Simulation summary

Formula  Symmetry  System  Method  Remark  Result  experimental value
Cd4Se2STe  Pmm2  +1.5% uniaxial strain along [100]  r²SCAN+D3(BJ)  -  electron effective mass 0.10 m_e  -
InGaAlP3  P3m1  -  DFT (PBEsol)  -  formation energy -0.37 eV/atom  -
Co2AgCu3  Pm  -  DFT (LDA)  -  density of states within about 0.2 eV of the Fermi level 0.895 states/eV per atom; spin polarisation near the Fermi level -58.58 %; largest spin moment on one atom 1.474 μB  -
Ag2SiTeO6  R3  +2.4% biaxial strain in the (0001) plane  MACE-MPA-0 (machine-learned potential)  -  volume 13.2 Å³/atom  -
Hg2SSe  P3m1  +3% biaxial strain in the (0001) plane  DFT (PBEsol)  -  volume 28.2 Å³/atom  -
AgGaSe2 (silver gallium selenide)  P3m1  -  DFT (PBE)  doubtful  mean Fermi velocity 2.189 10⁵ m/s  -
TiSnO4  I-4m2  -  GW (G₀W₀@PBE)  -  calculated band gap 3.94 eV  -
rock-salt magnesium oxide  -  +2% biaxial strain in the (001) plane  CHGNet 0.3.0 (machine-learned potential)  -  volume 9.9 Å³/atom  unstrained MgO (Fm-3m): volume 9.34 Å³/atom (diffraction)
NbZr3O8  I4/mmm  -  MACE-MPA-0 (machine-learned potential)  -  formation energy -3.20 eV/atom  -
Co3GeSnS2  R-3m  no spin  DFT (r2SCAN)  -  density of states within about 0.4 eV of the Fermi level 0.542 states/eV per atom  -
MgScGaO4  R3m  +1.5% uniaxial strain along [0001]  DFT (LDA)  -  energy relative to the unstrained cell 1.421 meV/atom; uniaxial stress, positive in tension 2.739 GPa  -
HfZrSi2O8  I-4  +1% uniaxial strain along [001]  DFT (PBE)  -  hole mass (harmonic mean over directions) 1.506 m_e  -
PtAg3  Pm-3m  -  DFT (PBEsol)  -  lattice constant a 4.009 Å; density 13.37 g/cm³; mean distance to the nearest neighbour 2.834 Å  -
Ba2SnTiO6  Fm-3m  -2% biaxial strain in the (001) plane  rigid-ion Morse (force field)  without LO-TO splitting  highest zone-center phonon 833 cm-1  -
Ru2GeSi  P21  on the lattice of Ni2GeSi  HSEsol  doubtful: the step to a band edge, which was taken from another method's bands, may not hold here  calculated smallest direct gap 0.529 eV  unstrained RuSi0.5Ge0.5 (alloy, P213): band gap 0.2 eV (electrical transport)
Mg2CdZnO4  P3m1  +3.6% biaxial strain in the (11-20) plane  DFT (PBE)  doubtful  static dielectric constant 9.5  -
SiGe  P-3m1  -  DFT (LDA)  -  volume 20.6 Å³/atom  -
CaHfO2S  P4/mmm  -  DFT (PBEsol)  -  shear modulus (Hill average) 70.58 GPa; Young's modulus (Hill average) 179.1 GPa; elastic constant C11 363.6 GPa; elastic constant C12 78.81 GPa; elastic constant C13 34.41 GPa  -
TiRe7  P2/m  -  DFT (PBEsol)  -  density of states within about 0.2 eV of the Fermi level 0.872 states/eV per atom  -
B1 lead selenide  -  -  rev-vdW-DF2  -  energy relative to the Pm-3m structure -205.2 meV/atom  -
Zn8Se7Te  R3m  -  PET-OMat-S (machine-learned potential)  -  shear modulus (Hill average) 26.63 GPa; Young's modulus (Hill average) 68.55 GPa; elastic constant C11 95.71 GPa; elastic constant C12 35.93 GPa; elastic constant C13 29.29 GPa; elastic constant C33 102.7 GPa  -
CdSnS2  R3m  -  DFT (r2SCAN)  -  electron effective mass 0.45 m_e  -
AlB3N4  P-43m  -  DFT (PBE)  -  volume 7.1 Å³/atom  -
MnSbS3  R-3  -2.4% biaxial strain in the (0001) plane, other dimensions held  rVV10  -  mean distance to the nearest neighbour 2.397 Å; shortest distance from S to its first shell of neighbours 2.337 Å; longest distance from S to its first shell of neighbours 2.947 Å  -